DFT results

GGA-PBEsol run on spinel Hf3N4 finished: calculated band-gap energy = 0.8 eV; vs experiment: Hf3N4 (cubic Th3P4 type, I-43d): band gap = 1.8 eV (nearly direct; spectroscopy combined with theory, soft X-ray spectroscopy)
GGA-PBEsol run on SnSi3C2Ge2 (space group Pm), at 15 GPa finished: calculated band-gap energy = 0.0 eV
HSE run on rhombohedral ordered PbS0.5Se0.5 (space group R-3m), +3% biaxial strain in the (11-20) plane finished: calculated band-gap energy = 0.8 eV; vs experiment: unstrained PbS0.5Se0.5 (alloy, Fm-3m): band gap = 0.33 eV (300 K)
r²SCAN run on rhombohedral C3Si (space group R3m) finished: calculated band-gap energy = 1.9 eV
GW (G0W0 from PBE) run on InGaN2 (space group P3m1), on the lattice of InAlN2 finished: calculated band-gap energy = 0.7 eV; vs experiment: In0.5Ga0.5N (alloy, wurtzite, P63mc): band gap = 1.75 eV (film, 295 K, optical absorption)
PBE0 run on tetragonal Ba2ScNbO6 (space group P4/mmm) finished: calculated band-gap energy = 2.4 eV
GW (G0W0 from PBE) run on h-BN (space group P63/mmc) finished: calculated band-gap energy = 5.2 eV; vs experiment: band gap = 6.4 eV (hexagonal, approximate)
GGA-PBE run on β-Si3N4, +3% shear strain between [1-100] and [11-20] finished: calculated band-gap energy = 4.2 eV; vs experiment: unstrained Si3N4 (amorphous): band gap = 5.0 eV (approximate value)
GGA-PBEsol run on monoclinic PtNi3Si4 (space group Pm), +0.75% biaxial strain in the (001) plane finished: calculated band-gap energy = 0.0 eV
HSE06@PBE run on rhombohedral RbLaO2 (space group R-3m) finished: calculated band-gap energy = 4.9 eV
GGA-PBEsol run on orthorhombic Ga2AlAs2Sb (space group Imm2), +2.25% uniaxial strain along [100], other dimensions held finished: calculated band-gap energy = 0.2 eV
GW (G0W0 from PBE) run on B20 RuGe (remark: doubtful: the step to a band edge, which was taken from another method's bands, may not hold here) finished: calculated band-gap energy = 0.3 eV; vs experiment: band gap = 0.15 eV (B20 cubic, ceramic, electrical resistivity)